Computed values

r2SCAN gives HgPt2S3 (mercury platinum sulfide) in P-3m1 an enthalpy of formation of -0.4 eV/atom. HSE06 predicts that Ag2Ga2TeS3 in C2 has a calculated bandgap energy of 1.9 eV. HSE06 gives BaSr3O4 in Pm-3m a mean atomic volume of 18 Å3/atom. r2SCAN predicts that Cu2HgSiTe3S in Cm has a calculated bandgap energy of 0.2 eV. r2SCANh gives monoclinic SrNb2O6 a calculated min. direct gap of 4.39 eV, a calculated Eg (with SOC) of 4.39 eV, a volumetric mass density of 5.17 g/cm³ and an energy above the convex hull of competing phases of -33 meV per atom. As measured, it has a band gap of 4.18 eV (powder, UV-vis diffuse reflectance absorption edge) and a density of 5.11 g/cm³ (monoclinic, 298 K). strained cells' stresses (r2SCAN) predicts that LiSrSb (lithium strontium antimonide) in Pnma has a longitudinal elastic constant cl (input to AMSET) of 73 GPa. Eliashberg theory (on r2SCAN's linear response, with PBEsol's spin-orbit correction) predicts that ThW2SiC in Cmcm has a λep⟨(ħω)²⟩ in r²SCAN, including any correction for spin–orbit coupling of 429 meV² and a logarithmic average phonon frequency ω_log in r2SCAN, including any spin-orbit correction of 19.9 meV. r2SCAN+rVV10 gives SnS2O6F2 in P21/c a shear modulus of 11 GPa and a modulus of elasticity of 29 GPa. r2SCAN+U predicts that Li3Co2GaO6 (lithium cobalt gallium oxide) in P-3m1 (remark: without LO-TO splitting) has a highest phonon wavenumber at q = 0 (without LO–TO splitting) of 687 cm^-1. Boltzmann transport at a constant relaxation time (r2SCAN's bands fitted to HSE06's, with spin-orbit coupling) gives ScSb3Te6 in R-3m (temperature: 900, bands: hse06) an undoped Seebeck coefficient at 900 K of -113 μV/K. Ziman's formula (on r2SCAN's electron-phonon coupling, with PBEsol's spin-orbit correction) gives intermetallic YPd2Au4 in I4/mmm a (1/ρ)(dρ/dT) of the phonon-limited resistivity at 300 K in r2SCAN with any SOC correction of 0.343 % per K. Boltzmann equation in r2SCAN gives Cd3Te2S in P3m1 an orientation-averaged phonon thermal conductivity at 300 K from r²SCAN Boltzmann transport calculations of 3.61 W/(m K), a lattice thermal conductivity along the least conductive direction at 300 K (BTE, r2SCAN) of 3.52 W/(m K), a ratio of maximum to minimum directional lattice thermal conductivity at 300 K from the Boltzmann transport equation with the r2SCAN functional of 1.04, a r2SCAN BTE mode-averaged phonon linewidth normalized by frequency at 300 K of 2.97 % and a r2SCAN BTE coherent share of κ_lat at 300 K of 2.29 %. HSE06 predicts that InAl(BO3)2 in R-3 has a magnetic moment per atom of 0.0 μB/atom. r2SCAN with independent particles and HSE06's gap predicts that tetragonal Aurivillius-phase SrBi4Ti4O15 has an Abbe number of 20.0, a spread of the absorption onset energy E_onset between polarisations of 0.14 eV, an ion-clamped dielectric constant within the independent-particle approximation (IPA) of 5.94, a maximum theoretical power conversion efficiency (PCE) of a solar absorber layer 500 nm thick of 0.2 % and an absorption coefficient at 589 nm of 0.00 per μm. r2SCAN gives InGeSe in R-3m an enthalpy of formation of -0.5 eV/atom. r2SCAN+rVV10 gives AgCuInGaTe4 in I-4 a shear modulus of 20 GPa and a modulus of elasticity of 52 GPa.